Computed values

With HSE06, we obtain for BiGaF6 [R-3] a computed band-gap energy of 6.3 eV.
Experiment gives unstrained AgAlS2 (I-42d) a band gap of 3.13 eV (single crystal, room-temperature gap). Calculations on chalcopyrite AgAlS2 [I-42d] (+1.2% biaxial strain in the (001) plane) with HSE06 yield a computed band-gap energy of 3.1 eV.
With LDA, we obtain for AgCuGa2O4 [P-6m2] a computed band-gap energy of 0.5 eV.
Calculations on Al3PAsSb [C222] (on the lattice of Ga3PAsSb) with CAM-B3LYP yield a computed band-gap energy of 4.1 eV.
Calculations on L10 VPt (+1.5% biaxial strain in the (100) plane) with OFR2 yield a computed band-gap energy of 0.0 eV.
With PBEsol, we obtain for Al2CO [I-42d] a computed band-gap energy of 1.8 eV.
Calculations on Na2HgBr4 [Cmmm] with HSE06 yield a computed band-gap energy of 2.8 eV.
Calculations on NaIn2I3 [Immm] (-4.5% biaxial strain in the (010) plane, other dimensions held) with PBE0+SOC yield a computed band-gap energy of 2.3 eV.
Calculations on TiSiN2O [Cc] with HSE06 yield a computed band-gap energy of 3.8 eV.
With HSE06, we obtain for In3Al3N2As4 [P3m1] a computed band-gap energy of 0.0 eV.
Calculations on AgZn2AlSeS3 [Cm] with DD-RSH-CAM yield a computed band-gap energy of 3.5 eV.
With PBEsol, we obtain for half-Heusler HfPtGe (at 5 GPa) a computed band-gap energy of 1.2 eV.
Measurements on GeO2 (rutile, P42/mnm) find a band gap of 4.68 eV. Calculations on GeO2 [Ama2] with r²SCAN+rVV10 yield a computed band-gap energy of 4.4 eV.
Calculations on MgIn2SnN4 [I-42m] with GW (G0W0 from r²SCAN) yield a computed band-gap energy of 1.2 eV.
Calculations on Pb6HgSTe6 [R3m] with HISS+SOC (remark: doubtful: this method may have relaxed the cell to another structure than the given one) yield a computed band-gap energy of 0.6 eV.
In experiments on BaO (Fm-3m) at ambient pressure, the band gap is 3.8 eV. Calculations on BaO [P63/mmc] (at 2 GPa) with HSE06 yield a computed band-gap energy of 3.4 eV.
With evGW@r²SCAN, we obtain for BiSO3F [P21/m] a computed band-gap energy of 5.8 eV.
Calculations on Y2S2Se [Immm] with evGW0@r²SCAN yield a computed band-gap energy of 3.3 eV.
With DD-RSH-CAM, we obtain for ScAl4As5 [I-4] a computed band-gap energy of 2.5 eV.
Calculations on CsHHfF6 [P1] with PBEsol yield a computed band-gap energy of 7.1 eV.
With B1WC, we obtain for Cs2Cd2SPo2 [C2/m] (+1% uniaxial strain along [001]) a computed band-gap energy of 1.8 eV.
With HSE06, we obtain for Fr2K3I2Br3 [C2/m] a computed band-gap energy of 4.7 eV.
Experimentally, Mg2Si (antifluorite, Fm-3m) has a band gap of 0.77 eV (0 K). With HSE12, we obtain for Mg2Si [P-62m] a computed band-gap energy of 0.0 eV.
With LDA, we obtain for Pb3SrNb2O9 [P-3m1] a computed band-gap energy of 2.4 eV.
Calculations on Zr2TaNb5S12 [P1] with DD-RSH-CAM yield a computed band-gap energy of 1.0 eV.
With DD-PBE0, we obtain for Cd3SbBr2Cl [Pm] a computed band-gap energy of 1.8 eV.
Calculations on LaCoNiAs2 [I-4m2] (-3% uniaxial strain along [001], other dimensions held) with rMS-RPBEl (remark: doubtful: it relaxed to a cell whose proportions differ from the given one's by over 8%) yield a computed band-gap energy of 0.0 eV.
With HSE06, we obtain for CaZn2S2Te [P3m1] a computed band-gap energy of 1.4 eV.
With PBEsol, we obtain for W3As4 [I4/mmm] a computed band-gap energy of 0.0 eV.
With HSE06, we obtain for CuGa3P2S2 [P-4m2] a computed band-gap energy of 1.9 eV.
With rVV10, we obtain for HfZrTa2Se8 [C2/m] a computed band-gap energy of 0.0 eV.
Calculations on Sc2FeCuCo4C2 [I4/mmm] (at 4 GPa) with PBEsol yield a computed band-gap energy of 0.0 eV.